{"formula": "CaYIr2Ga", "sg": "C2, No. 5", "xc": "r²SCAN+SOC", "density of states within about 0.4 eV of the Fermi energy [states/eV per atom]": 0.490}
{"formula": "Y8Ge5S", "sg": "I-4, No. 82", "case": "Va_Y⁰ (3-fold site), 28 atoms per supercell", "xc": "DFT-HSE06", "density of states within about 0.4 eV of the Fermi energy [states/eV per atom]": 0.398}
{"formula": "Ca2MgPt4Al3", "sg": "P-4m2, No. 115", "case": "Cd_Mg, 1/4 substitution", "xc": "DFT-PBEsol", "density of states within about 0.4 eV of the Fermi energy [states/eV per atom]": 0.420}
{"formula": "pyrochlore gadolinium iridate", "case": "O_i⁰, 44 atoms per supercell", "xc": "DFT-r2SCAN", "density of states within about 0.4 eV of the Fermi energy [states/eV per atom]": 0.296, "spin polarization around the Fermi energy [%]": -19.54, "total magnetic moment per cell [μ_B]": 61.86, "maximum local spin moment [μ_B]": 6.918}
{"formula": "Ti3Fe8Al", "sg": "R3m, No. 160", "case": "Va_Ti⁰ (next to 12 Fe and 4 Ti), 36 atoms per supercell", "xc": "DFT-PBEsol", "remark": "doubtful", "density of states within about 0.4 eV of the Fermi energy [states/eV per atom]": 0.915, "spin polarization around the Fermi energy [%]": -2.08, "total magnetic moment per cell [μ_B]": 31.38, "maximum local spin moment [μ_B]": 1.646}
{"formula": "1T-tantalum disulfide", "xc": "r²SCAN+rVV10", "density of states within about 0.4 eV of the Fermi energy [states/eV per atom]": 0.459}
{"formula": "WTi2Si2C5", "sg": "R3m, No. 160", "case": "N_C (site 3 of 5), 1/20 substitution", "xc": "HSE12s", "remark": "doubtful: the cells may differ in a second way, such as a distortion that only some of them made, so their differences needn't come from the stated change", "density of states within about 0.4 eV of the Fermi energy [states/eV per atom]": 0.206}
{"formula": "YRh4Ga2Al", "sg": "R-3m, No. 166", "case": "Al_Rh⁰ (14-fold site), 32 atoms per supercell", "xc": "DFT-PBEsol", "density of states within about 0.4 eV of the Fermi energy [states/eV per atom]": 0.412}
{"formula": "Y6Ge2SbSe3", "sg": "P-1, No. 2", "case": "Sb_Y⁰ (next to 1 Ge, 2 Sb and 3 Se), 36 atoms per supercell", "xc": "DFT-r2SCAN", "density of states within about 0.4 eV of the Fermi energy [states/eV per atom]": 0.210}
{"formula": "Nb2Cr", "sg": "I4/mmm, No. 139", "case": "Nb_Cr⁰, 27 atoms per supercell", "xc": "DFT-PBEsol", "density of states within about 0.4 eV of the Fermi energy [states/eV per atom]": 1.095}
{"formula": "GdRu2Si2", "sg": "I4/mmm", "measured": "ordered moment = 6.98 μB (tetragonal ThCr2Si2-type, for Gd, 5 K, neutron powder diffraction)", "xc": "PBEsol+SOC", "density of states within about 0.4 eV of the Fermi energy [states/eV per atom]": 0.558, "maximum local spin moment [μ_B]": 6.769, "highest atom-resolved orbital moment m_L in absolute value [μ_B]": 0.026}
{"formula": "Zr2TaWC4", "sg": "P2/m, No. 10", "case": "Va_Zr⁰ (site 1 of 2), 32 atoms per supercell", "xc": "DFT-HSE06", "density of states within about 0.4 eV of the Fermi energy [states/eV per atom]": 0.215}
{"formula": "Hf2Ta2Se7Te", "sg": "Pm, No. 6", "case": "Bi_Se (site 5 of 7), 1/14 substitution", "xc": "rev-vdW-DF2", "density of states within about 0.4 eV of the Fermi energy [states/eV per atom]": 0.448}
{"formula": "VPt2Pd", "sg": "P4/mmm", "xc": "r²SCAN+rVV10", "density of states within about 0.4 eV of the Fermi energy [states/eV per atom]": 0.892, "spin polarization around the Fermi energy [%]": 61.15, "maximum local spin moment [μ_B]": 1.654}
{"formula": "CuTiGe", "sg": "I4/mmm, No. 139", "case": "Ga_Ge, 1/18 substitution", "xc": "r²SCAN+D3(BJ)", "density of states within about 0.4 eV of the Fermi energy [states/eV per atom]": 0.412}
{"formula": "ZrPdSn", "sg": "Pnma, No. 62", "xc": "vdW-DF2", "density of states within about 0.4 eV of the Fermi energy [states/eV per atom]": 0.684}